[WC] gallium phosphide (GaP) in R-3m, under biaxial strain of +1% in the (11-20) plane: directionally averaged hole effective mass (harmonic mean) = 0.208 m_0 [experiment: unstrained GaP (zincblende, F-43m): hole mass 0.62 m_e]
[DFT-PBEsol] MgS2 in R-3m (remark: doubtful): ε_∞ (isotropic average) = 6.274, direction-averaged n(0) = 2.505
[MACE-MPA-0 (machine-learned potential)] CdHgSSe in R3m, -1.5% uniaxial strain along [0001] (remark: without LO-TO splitting): highest-frequency Γ mode without LO–TO splitting = 241 cm-1
[DFT-PBEsol] Li2SnN2 in P-3m1, +1% uniaxial strain along [0001]: avg. transverse strain ε_T = -0.132 %
[PET-MAD-S 1.6 (machine-learned potential)] Ta3VO10 in Pm, -1.5% biaxial strain in the (001) plane: mean atomic volume = 13.1 Å3/atom
[DFT-r2SCAN] CdPbS2 in P4/mmm, at 4 gigapascals: density of states N(E) averaged over approximately E_F ± 0.2 eV = 0.101 states/eV per atom
[r²SCAN+D4] Ga2AlBAs4 in Pmm2: calculated bandgap energy = 0.59 eV
[PBEsol+U] Ti2CO2 in I-4m2, uniaxial [100] strain of +3%: calculated bandgap energy = 0.92 eV
[GW (G₀W₀@PBE)] ordered Sc0.5Ga0.5N in P3m1: calculated smallest direct gap = 3.204 eV
[EAM (force field)] Co3Pd4Ni3 in Cm, uniaxial [100] strain of -2.4%: energy relative to the unstrained structure = 1.855 meV per atom, axial stress under uniaxial loading (tensile positive) = -1.836 GPa
[CHGNet 0.3.0 (machine-learned potential)] Na3As-type rubidium antimonide: mean atomic volume = 50.2 Å3/atom
[PBEsol0] cubic calcium titanate in Pm-3m: calculated smallest direct gap = 4.522 eV [experiment: CaTiO3 (orthorhombic perovskite, Pnma): smallest direct gap 3.5 eV (Gamma-Gamma, approximate)]
[PBE+D3(BJ)-ATM] Ag3NbSe4 in P-43m: frequency of the lowest Γ-point optical mode (negative values denote imaginary frequencies) = 36.16 cm-1, ε_∞ (isotropic average) = 6.081
[DFT-PBEsol] α-Ti in P63/mmc, +2.4% biaxial strain in the (0001) plane: mean atomic volume = 17.1 Å3/atom [experiment: unstrained Ti (P63/mmc): volume 17.64 Å³/atom (diffraction)]
[DFT-PBE] K2SbNbO6 in Fm-3m: ΔE_f = -1.89 eV/atom
[r²SCAN+rVV10] germanium ditelluride (GeTe2) in P42/nmc: density of states N(E) averaged over approximately E_F ± 0.2 eV = 0.296 states/eV per atom
[DFT-r2SCAN] Bi3AsSeTe5 in Cm: calculated smallest direct gap = 0.749 eV
[DFT-HSE06] TiSn2S3Se3 in P3m1: calculated smallest direct gap = 1.072 eV
[DFT-PBEsol] Mg2ZnO3 in C2/m: a-axis length = 9.930 Å, cell parameter along the b axis = 2.994 Å, lattice parameter c = 8.459 Å, D_calc = 4.731 g/cm3, ⟨d_NN⟩ = 2.103 Å, angle between the a and c axes of the conventional cell = 115.3 deg
[DFT-PBEsol] CsAuSe in Cmcm: ΔE_f = -0.72 eV/atom
[DFT-PBEsol] germanium telluride (GeTe), 2D sheet (remark: without LO-TO splitting): highest-frequency Γ mode without LO–TO splitting = 196 cm-1
[MACE-MPA-0+D3(BJ) (machine-learned potential)] H2CdO2 in P-3m1, uniaxial [0001] strain of -0.5%: energy relative to the unstrained structure = 0.040 meV per atom, axial stress under uniaxial loading (tensile positive) = -0.265 GPa
[DFT-PBEsol] alpha-cristobalite silica in P43212, at 2.5 gigapascals: calculated bandgap energy = 5.63 eV [experiment: SiO2 (phase not stated) at ambient pressure: band gap 9.0 eV (300 K)]
[DFT-r2SCAN] lanthanum lutetium oxide (LaLuO3) in P3m1: directionally averaged hole effective mass (harmonic mean) = 1.252 m_0
[PBE+D3(BJ)] 1T-vanadium disulfide, lattice fixed to that of VSe2: calculated bandgap energy = 0.00 eV
[DFT-PBE] Y2S2Te in I41md: D_calc = 3.120 g/cm3, ⟨d_NN⟩ = 2.689 Å, a-axis length = 7.852 Å, lattice parameter c = 12.76 Å, Y-site bond length averaged over the 4 nearest neighbours = 2.704 Å
[DFT-r2SCAN] La4Y2O9 in C2/m, under biaxial strain of -0.75% in the (100) plane: longest La–neighbour distance in the first coordination sphere = 2.884 Å, strain perpendicular to the (100) plane = 0.863 %
[optB88-vdW] Ba2ScNbO6 in P4/mmm (remark: doubtful): directionally averaged hole effective mass (harmonic mean) = 1.681 m_0
[GFN1-xTB (tight binding)] PbSi2N4 in P21/m: K_0 = 104 GPa
[r²SCAN+D3(BJ)] ZrGeTe4 in Cmc21, under +2.25% shear between [100] and [001]: ⟨d_NN⟩ = 2.731 Å, min. Ge–1NN distance = 2.678 Å, longest Ge–neighbour distance in the first coordination sphere = 2.855 Å
[DFT-PBE] ordered Mg0.25Zn0.75O in Cm: mean atomic volume = 12.3 Å3/atom
[DFT-PBE] ScIn2AlO6 in R3: ΔE_f = -2.37 eV/atom